Computed values

compound & symmetry & system & observed & theory & remark & result \\
\hline
Sr$_{2}$Al(PO$_{4}$)(OH)$_{4}$ & #82 & - & - & r²SCAN & - & crystal density 3.41 g/cc; energy above the convex hull of competing phases 15 meV atom⁻¹; cohesive energy of the solid 5.07 eV/atom \\
Cs$_{2}$MnSe$_{2}$ & #72 & - & - & r2SCAN+rVV10 & - & heat of formation -1.32 eV/atom \\
Al$_{3}$NbO$_{4}$(PO$_{4}$)$_{2}$ & #20 & - & - & r²SCAN & - & separation between the self-trapped electron level and the bottom of the conduction band 2.33 eV; self-trapping energy of the electron polaron 1.13 eV; Nb-centered electron polaron level depth 2.33 eV \\
Hf$_{3}$Al$_{3}$N & #227 & - & - & r²SCAN & - & volume 15.9 Å³ per atom \\
CoIr2 & P63/mmc & (10-10) surface & - & LDA & - & workfunction 5.61 eV \\
TaMnSb & #139 & - & - & r²SCAN & - & shear modulus 41 GPa; Young modulus 107 GPa \\
In$_{4}$TaF$_{9}$ & #215 & - & - & r2SCAN+rVV10 & - & total magnetic moment per atom 0.00 Bohr magnetons per atom \\
Ca3Ni3Bi4 & I-43d & (110) surface & - & r²SCAN & on (110), next to Ni & r²SCAN barrier height E$_{b}$ for dissociative chemisorption of gaseous CH$_{4}$ 0.91 eV; activation barrier E$_{a}$ for CH$_{4}$(ads) dissociation calculated with the r2SCAN functional 1.13 eV; r2SCAN transition-state energy for CH$_{4}$ dissociation 0.91 eV \\
yttrium oxycyanamide (Y$_{2}$O$_{2}$(CN$_{2}$)) & #164 & - & - & r²SCAN & - & calculated minimum vertical gap between the valence and conduction bands 4.38 eV \\
Tl$_{6}$Ti$_{2}$O$_{7}$(11$\bar{2}$0) slab & #148 & - & - & r2SCAN+rVV10 & - & E$_{surf}$ 0.36 J m-2 \\
Sr4Mg3NiO4 & P-4m2 & - & - & r2SCAN+rVV10 & - & total magnetic moment per atom 0.00 Bohr magnetons per atom \\
CdIn$_{39}$Bi$_{39}$O & #6 & - & - & r2SCAN+rVV10 & - & K$_{0}$ 34 GPa \\
Li13Zn4N7 & R3m & - & - & HSE06 & - & calculated bandgap 0.90 eV \\
lanthanum tantalate (LaTaO$_{4}$) & #141 & - & - & r²SCAN & - & total magnetic moment per atom 0.00 Bohr magnetons per atom \\
CaCuN & #131 & - & - & r²SCAN & - & shear modulus 53 GPa; Young modulus 137 GPa \\
V$_{3}$Re$_{4}$Al(0 0 1) slab & #139 & - & - & r²SCAN & - & E$_{surf}$ 3.23 J m-2 \\
CuV$_{2}$O$_{5}$ & #2 & - & - & r2SCAN+U & - & K$_{0}$ 105 GPa \\
CsCaIBr2 & I4/mcm & - & - & r2SCAN0 & - & calculated minimum vertical gap between the valence and conduction bands 6.56 eV; crystal density 3.87 g/cc; energy above the convex hull of competing phases 8 meV atom⁻¹ \\
Si4Te5Se3 & I-4 & - & - & r²SCAN & - & total magnetic moment per atom 0.00 Bohr magnetons per atom \\
RbMgWN3 & Cmcm & (010) surface & - & r2SCAN+rVV10 & - & ionisation energy 2.74 eV \\
Cu$_{3}$NiTe$_{8}$(10$\bar{1}$1) slab & #148 & slab: large & - & r²SCAN & - & hydrogen adsorption energy calculated with the r²SCAN functional 0.27 eV; CO adsorption energy using the regularized-restored SCAN (r²SCAN) functional -0.73 eV; r2SCAN adsorption energy of H relative to that of CO 1.01 eV \\
zirconium disulfide (ZrS$_{2}$) & #62 & - & ZrS2 (P-3m1): bulk modulus = 32.7 GPa (powder, synchrotron XRD without pressure medium) & r2SCAN+rVV10 & - & K$_{0}$ 39 GPa \\
Ca$_{9}$CdO$_{10}$ & #65 & gap: HSE06, wavelength: 589, thickness: 500 & - & r²SCAN & - & calculated Kane energy parameter of the lowest vertical band-to-band transition 1.15 eV \\
Sr$_{4}$Ag$_{3}$As$_{3}$I$_{2}$(0001) slab & #160 & - & - & PBEsol & - & workfunction 4.48 eV \\